Q: What does PET-OMat-S (machine-learned potential) give for Mo$_{6}$PbS$_{8}$ Chevrel phase (-1.2% (0001) biaxial strain)?
A: The atomic volume is 19 A^3/atom.
In experiments on unstrained Mo6PbS8 (R-3), the volume is 18.63 Å³/atom (diffraction).

Q: What does DFT (r2SCAN) give for SnPbS$_{2}$ in Fd$\bar{3}$m (remark: doubtful: it includes the strain energy of another functional's geometry)?
A: The total energy with respect to the P4/mmm-ordered phase is -0.072 meV/atom.

Q: What does PBE+D3(BJ) give for WMoS$_{3}$Se in Cm (remark: doubtful)?
A: The electron effective mass m* is 0.57 m0.

Q: What does hybrid DFT (HSE06) give for Sr2TiMoO6 in I4/m, tetragonal (-1% (110) biaxial strain)?
A: The computed VBM–CBM gap is 0.0 eV.

Q: What does DFT (r2SCAN) give for Ni$_{3}$SnPbS$_{2}$ in R$\bar{3}$m (+2% (0001) biaxial strain)?
A: The density of electronic states g(E) within roughly 0.2 eV on either side of the Fermi level is 0.501 states/eV per atom, the total energy per atom referenced to zero strain is 4.355 meV/atom and the half-trace of the in-plane stress tensor (compression negative) is 2.023 GPa.

Task: estimate the SevenNet-0 (machine-learned potential) result for TiSiN$_{2}$O in Cc.
Answer: atomic volume 14 A^3/atom

Task: estimate the DFT-PBE result for BaAl$_{2}$ZrO$_{6}$ in P4/mmm.
Answer: atomic volume 11 A^3/atom

Q: What does SCAN give for TiHfSe$_{4}$ in Imma?
A: The computed VBM–CBM gap is 0.0 eV.

Q: What does SevenNet-0 (machine-learned potential) give for Na2RbBiI6 in Fm-3m?
A: The atomic volume is 53 A^3/atom.

Task: estimate the DFT-PBEsol result for manganese telluride (MnTe) in Fm$\bar{3}$m (remark: without LO-TO splitting).
Answer: highest optical phonon frequency at Γ 151 1/cm
In experiments on MnTe (F-43m), the highest zone-centre phonon is 190 cm⁻¹ (film, 17 K, Raman scattering).

Task: estimate the PET-MAD-S 1.6 (machine-learned potential) result for NbTiMo$_{2}$ in Fm$\bar{3}$m (remark: without LO-TO splitting).
Answer: highest optical phonon frequency at Γ 247 1/cm

Q: What does DFT (r2SCAN) give for ZrGe$_{2}$SiO$_{8}$ in Immm?
A: The atomic volume is 10 A^3/atom.